DFT results

According to SevenNet-l3i5 (machine-learned potential), CoAuPb4 intermetallic (I422, No. 97) has a mean atomic volume of 24.7 A^3/atom.
At the PET-OMat-S (machine-learned potential) level, SnPb3SSe2Te (Pmmm, No. 47) shows a mean atomic volume of 30.0 A^3/atom.
At the MACE-MPA-0 (machine-learned potential) level, CsCNO (Pnma, No. 62) shows a mean atomic volume of 25.2 A^3/atom.
At the GGA-PBEsol level, Cd3SSe2 (R3, No. 146) shows a mean atomic volume of 27.1 A^3/atom.
According to GGA-PBE, NaAgCO3 (P63/mmc, No. 194) has a mean atomic volume of 13.1 A^3/atom.
At the PET-MAD-S 1.6 (machine-learned potential) level, Ga4B2Sb3P3 (P1, No. 1) shows a mean atomic volume of 20.3 A^3/atom.
At the PET-MAD-S 1.6 (machine-learned potential) level, Ba2SrPt3Sb3 (R32) shows a mean atomic volume of 29.0 A^3/atom.
According to PET-MAD-S 1.6+D3(BJ) (machine-learned potential), ZrTiN2Cl2 (Pmm2, No. 25) has a mean atomic volume of 18.4 A^3/atom.
According to PET-OMAD-S (machine-learned potential), Y3In2Al3N8 (yttrium indium aluminum nitride) (Cm, No. 8) has a mean atomic volume of 11.7 A^3/atom.
According to GGA-PBEsol, NbSeBr (F-43m, No. 216) has a mean atomic volume of 22.8 A^3/atom.
At the rev-vdW-DF2 level, SnMgO2 (tin magnesium oxide) (Aem2, No. 39) shows a mean atomic volume of 13.3 A^3/atom.
According to rigid-ion Morse (force field), SnSiO4 (I41/amd, No. 141) has a mean atomic volume of 10.7 A^3/atom.
Experiment gives LaTiO3 (Pm-3m) a volume of 12.05 Å³/atom (diffraction). At the r2SCAN meta-GGA level, cubic lanthanum titanium trioxide shows a mean atomic volume of 12.2 A^3/atom.
According to GGA-PBE, ZnGe2O5 (Cmcm, No. 63) has a mean atomic volume of 11.2 A^3/atom.
According to MACE-MPA-0 (machine-learned potential), AuAg intermetallic (P-6m2, No. 187) has a mean atomic volume of 18.0 A^3/atom.
According to PET-OMat-S (machine-learned potential), HfTiO4 (hafnium titanate) (Pc, No. 7) has a mean atomic volume of 11.0 A^3/atom.
In experiments on BN (F-43m), the volume is 5.91 Å³/atom (diffraction). At the r2SCAN meta-GGA level, w-boron nitride (P63mc, No. 186) shows a mean atomic volume of 5.9 A^3/atom.
At the vdW-DF-C09 level, In3Ga2N5 (indium gallium nitride) (Cm, No. 8) shows a mean atomic volume of 14.1 A^3/atom.
According to DFT-LDA, Ge3Si3N8 (Pm, No. 6) has a mean atomic volume of 11.0 A^3/atom.
According to GGA-PBEsol, Hg3Zn2SeTe4 (R3m, No. 160) has a mean atomic volume of 30.7 A^3/atom.
At the GGA-PBEsol level, Cd2ZnSeTe2 (P3m1, No. 156) shows a mean atomic volume of 30.1 A^3/atom.
At the GGA-PBE level, NaCr2S4 (sodium chromium sulfide) (P2/m, No. 10) shows a mean atomic volume of 20.1 A^3/atom.
According to SevenNet-0 (machine-learned potential), NaLaHfZrO6 (Cm, No. 8) has a mean atomic volume of 13.7 A^3/atom.
According to PBE+D3(BJ), In4Al2Ga2S3Se5 (Pm, No. 6) has a mean atomic volume of 25.8 A^3/atom.
At the PET-OMat-S+D3(BJ) (machine-learned potential) level, InAlP2 (Pmc21) shows a mean atomic volume of 22.7 A^3/atom.
In experiments on Cu (Fm-3m), the volume is 11.49 Å³/atom (180 K, diffraction). According to SevenNet-0 (machine-learned potential), hcp copper (P63/mmc, No. 194) has a mean atomic volume of 11.8 A^3/atom.
Experiment gives Ba2N (R-3m) a volume of 35.03 Å³/atom (293 K, diffraction). At the r2SCAN meta-GGA level, Ba2N (dibarium nitride) (R-3m, No. 166) shows a mean atomic volume of 35.5 A^3/atom.
At the GGA-PBEsol level, Ga2AlSbAs2 (I-4m2, No. 119) shows a mean atomic volume of 24.6 A^3/atom.
At the GGA-PBEsol level, Sn3GeO8 (C2/m, No. 12) shows a mean atomic volume of 11.5 A^3/atom.
Measurements on GeO2 (P42/mnm) find a volume of 9.21 Å³/atom (diffraction). According to GGA-PBE, alpha-PbO2-type GeO2 (Pbcn) has a mean atomic volume of 9.5 A^3/atom.
At the GGA-PBE level, Ta3Nb3C5N (C2, No. 5) shows a mean atomic volume of 12.1 A^3/atom.
According to GGA-PBEsol, NiCu2 intermetallic (Immm, No. 71) has a mean atomic volume of 11.0 A^3/atom.